When w-aluminium nitride is calculated with PBE0@PBE, the computed band gap is 6.18 eV. Experiment gives it a band gap of 6.2 eV (adamantine, 300 K). We ran DFT-PBE on a (0 0 1) slab of cubic Ti (titanium) (No. 225) (10.1 Å film) and found that its workfunction is 3.76 eV. When Ti (P63/mmc) is measured, the work function is 4.1 eV (photoelectric). We ran DFT (r2SCAN) on orthorhombic S (elemental sulfur) (No. 65) and found that its average DOS within approximately ±0.2 eV of the Fermi level is 0.438 states/eV per atom and its mean carrier speed at the Fermi energy is 15.24 10⁵ m/s. When tetragonal Fe<sub>5</sub>Co<sub>4</sub>Ni(1 1 0) surface (No. 123) (4.0 Å film) is calculated with DFT-PBEsol, the workfunction is 4.88 eV. We ran DFT (LDA) on rhombohedral ordered PbS<sub>0.2</sub>Se<sub>0.4</sub>Te<sub>0.4</sub>(0 1 0) surface (No. 160) (8.8 Å film) and found that its conduction band minimum below the vacuum level is 4.06 eV. When Bi substituting for Mo in WMoS2Se2 (P-6m2) (1 in 4) is calculated with GFN1-xTB (tight binding), the computed energy separation between the highest filled and lowest empty states is 0.000 eV. We ran PBEsol+D3 on S incorporated on the Cl sublattice (S<sub>Cl</sub>) in rocksalt silver monochloride (25% S) and found that its computed widest gap in the density of states around E<sub>F</sub> is 0.210 eV and its computed energy separation between the highest filled and lowest empty states is 0.000 eV. As measured, undoped AgCl (Fm-3m) has a band gap of 3.2 eV (298 K). We ran revTPSS on cubic K<sub>2</sub>BiNbO<sub>6</sub> (No. 225) and found that its average volume per atom is 14.0 Å³ per atom. We ran PET-OMat-S (machine-learned potential) on the (11-20) surface of CuPt-ordered Ga2PAs (R3m) (3.9 Å film) and found that its surface energy σ is 0.49 J/m2. We ran DFT-PBE on orthorhombic SnTiO<sub>4</sub> (No. 65) and found that its average volume per atom is 11.7 Å³ per atom. We ran DFT-PBEsol on trigonal Pb<sub>6</sub>S<sub>5</sub>Se (No. 164) and found that its average volume per atom is 26.1 Å³ per atom. We ran DFT-PBEsol on trigonal ordered Ge<sub>2.5</sub>Si<sub>0.5</sub>C(11-20) surface (No. 156) (7.2 Å film) and found that its conduction band minimum below the vacuum level is 4.36 eV. When the (11-20) surface of InTiAs2 (P3m1) (6.3 Å film) is calculated with DFT-PBE, the conduction band minimum below the vacuum level is 4.77 eV. We ran DFT-PBEsol on triclinic SnGe<sub>2</sub>S<sub>2</sub>O<sub>4</sub> (No. 1) (remark: doubtful) and found that its directionally averaged hole effective mass (harmonic mean) is 2.614 m_e. When tetragonal ZrSiO<sub>4</sub> (zirconium(IV) silicate) (No. 141) is calculated with PBEsol0, the computed band gap is 7.27 eV. Experiment gives it a band gap of 6.5 eV (body-centred tetragonal, approximate). We ran WC on L10 NiFe (No. 123) and found that its net spin moment is 1.56 Bohr magnetons per atom. In the lab, NiFe (alloy, Fm-3m) shows a saturation moment per atom of 1.64 μB (magnetic induction). When tetragonal CeAgCuGe<sub>2</sub>(1 0 0) surface (No. 119) (4.2 Å film) is calculated with DFT-PBEsol, the average DOS within approximately ±0.2 eV of the Fermi level is 1.670 states/eV per atom, the spin polarisation near the Fermi level is 78.11 % and the largest local magnetic moment (spin contribution) is 0.741 μB. We ran PBE+D3 on gamma-indium(II) selenide and found that its computed band gap is 0.28 eV. In the lab, it shows a band gap of 1.25 eV (γ, single crystal, 298 K, PL peak energy, exfoliated multilayer flake about 20 nm thick, photoluminescence). We ran DFT-PBEsol on rhombohedral VGe<sub>2</sub>Sb (No. 160) and found that its average volume per atom is 19.2 Å³ per atom. When CrSi2-type HfSn<sub>2</sub> is calculated with DFT-PBE, the average DOS within approximately ±0.2 eV of the Fermi level is 0.413 states/eV per atom. When trigonal NbSi<sub>2</sub>C<sub>3</sub> (No. 156) is calculated with DFT-PBEsol, the average DOS within approximately ±0.4 eV of the Fermi level is 0.367 states/eV per atom. We ran DFT-PBE on tetragonal Fe<sub>2</sub>Co<sub>3</sub>Al(1 1 0) surface (No. 123) (4.0 Å film) and found that its computed band gap is 0.00 eV. We ran RPBE on hexagonal TiSiC<sub>2</sub>(11-20) surface (No. 186) (6.4 Å film) and found that its conduction band minimum below the vacuum level is 3.03 eV. When a thin film exposing the (110) face of LiCl (lithium chloride) (about 7 Å thick) is calculated with HSE06@PBE, the computed band gap is 6.39 eV. We ran DFT-PBEsol on monoclinic digallium trisulfide and found that its lattice constant a is 11.15 angstrom, its lattice constant b is 6.415 angstrom, its c is 7.035 angstrom, its density is 3.629 g/cm3, its average distance from each atom to its closest neighbor is 2.268 angstrom and its β angle of the conventional unit cell is 121.0 degrees. In the lab, it shows a = 11.121, b = 6.409, c = 7.012 Å (powder, synchrotron X-ray diffraction, on the paper's own axes) and a density of 3.65 g/cm³ (298 K). When Ge substituting for P in In2PN (P-4m2) (1 in 8) is calculated with HSE03, the computed energy separation between the highest filled and lowest empty states is 0.000 eV. We ran DFT-PBEsol on the (110) surface of zinc-blende MgSe (F-43m) (8.4 Å film) and found that its conduction band minimum below the vacuum level is 3.55 eV. When hexagonal Ba<sub>2</sub>PtAuAs<sub>2</sub>(11-20) surface (No. 187) (6.6 Å film) is calculated with vdW-DF-cx, the workfunction is 3.15 eV. When orthorhombic ordered InAs<sub>0.5</sub>Sb<sub>0.5</sub> (No. 31) is calculated with PBE+D2 (remark: doubtful: it includes the strain energy of another functional's geometry), the heat of formation is 0.14 eV per atom. When monoclinic TiGeSi (No. 15) is calculated with DFT-PBE, the average DOS within approximately ±0.2 eV of the Fermi level is 0.359 states/eV per atom. When cristobalite silicon(IV) oxide(0 0 1) surface (No. 92) (5.2 Å film) is calculated with DFT-PBE, the valence band maximum below the vacuum level is 7.78 eV. Measurements on SiO2 (amorphous) find an ionisation energy of 9.4 eV. When corundum-type diindium trioxide(0001) surface (No. 167) (14.6 Å film) is calculated with revPBE, the valence band maximum below the vacuum level is 6.24 eV. Measurements on In2O3 (Ia-3) find an ionisation energy of 8.15 eV.